Calculated properties

* NaCrHfTe$_{4}$ in Cm, spins alternating (010) planes: HISS net magnetization 0.00 μB/atom
* MnNi in P4/mmm, on the lattice of MnPd: DFT (LDA) net magnetization 0.00 μB/atom
* V$_{9}$O$_{17}$ in P$\bar{1}$, +0.75% biaxial strain in the (001) plane: DFT-HSE06 net magnetization 0.42 μB/atom
* Fe$_{5}$Pt$_{4}$Co in Pmmm: DFT-PBEsol net magnetization 1.71 μB/atom
* Rh5PtNi4 in P3m1, -2.4% uniaxial strain along [0001]: DFT-HSE06 (remark: doubtful: the cells may be in different spin or electronic states, so their differences needn't come from the stated change) net magnetization 0.84 μB/atom
* TaMn4Al3 in P4/mmm: AM05 net magnetization 0.76 μB/atom
* HoSCl in Pmmn, at 8 GPa: r²SCANh net magnetization 1.33 μB/atom
* Sb2CrO2S3 in I4/mmm, spins ferromagnetic: rev-vdW-DF2 net magnetization 0.34 μB/atom
* Ti$_{4}$CoO$_{8}$ in C2/m: DFT-HSE06 net magnetization 0.08 μB/atom
* Cr$_{4}$AgZnS$_{8}$ in F$\bar{4}$3m: DFT-PBEsol net magnetization 0.79 μB/atom
* BiVF$_{6}$ in R$\bar{3}$: AM05 net magnetization 0.25 μB/atom
* Sr$_{3}$Fe$_{3}$Si$_{2}$NbO$_{14}$ in P321, spins 120° order: PBEsol+U net magnetization 0.00 μB/atom
* LaLuRu$_{2}$O$_{6}$ in R3: DFT-PBEsol net magnetization 0.20 μB/atom
* CoPd3Ge2 in P3m1: OFR2 net magnetization 0.15 μB/atom
* LiRuC$_{2}$O$_{6}$ in R$\bar{3}$: WC net magnetization 0.10 μB/atom
* MnOF in P4$_{1}$2$_{1}$2: DFT-r2SCAN (remark: not the ground state) net magnetization 1.33 μB/atom
* Ni$_{7}$Cd in Fm$\bar{3}$m, on the lattice of Ni7Zn: PBEsol+SOC (remark: doubtful) net magnetization 0.37 μB/atom
* MoAu$_{3}$Te$_{4}$ in P$\bar{4}$3m: BLYP net magnetization 0.01 μB/atom
* CrTiNbN$_{3}$ in P3m1, +0.75% biaxial strain in the (10-10) plane: DFT-PBEsol net magnetization 0.38 μB/atom
* IrRuO$_{3}$ in Pm$\bar{3}$m: DFT-r2SCAN (remark: doubtful: two programs disagree under PBEsol) net magnetization 1.02 μB/atom
* TiMnCo$_{2}$ in P4/mmm: LDA (VWN) net magnetization 1.15 μB/atom
* perovskite KNiF3 in Pm-3m: PBE0 net magnetization 0.00 μB/atom
* LaNiO$_{6}$Br in P312, on the lattice of LaNiO6I: DFT-PBEsol net magnetization 0.22 μB/atom
* Mn$_{6}$Te$_{5}$S in R3, +1.6% uniaxial strain along [11-20]: DFT-r2SCAN net magnetization 0.00 μB/atom
* FeNi2Au in R-3m, +1.5% biaxial strain in the (0001) plane: DFT-PBEsol net magnetization 1.00 μB/atom
* Fe$_{5}$CoPd$_{4}$ in Cmmm: DFT-r2SCAN net magnetization 1.81 μB/atom
* Fe$_{6}$IrPtAl$_{8}$ in I4/mmm: DFT-PBEsol (remark: doubtful) net magnetization 0.19 μB/atom
* Mn$_{2}$Co$_{3}$Au$_{3}$ in Pmmm: DFT-HSE06 (remark: doubtful: it relaxed to a cell whose proportions differ from the given one's by over 8%) net magnetization 1.83 μB/atom
* L10 CoPt in P4/mmm, -1.5% biaxial strain in the (001) plane: PBEsol+SOC net magnetization 1.05 μB/atom [measured: unstrained CoPt (P4/mmm): net moment = 1.2 μB/atom]
* Au$_{4}$MnGa in Cmmm: r²SCAN+rVV10 net magnetization 0.69 μB/atom
* LaYMnRh$_{2}$ in Pmmn: optPBE-vdW net magnetization 0.76 μB/atom
* EuMnAlIn$_{2}$ in P4/mmm: PBEsol+SOC net magnetization 1.38 μB/atom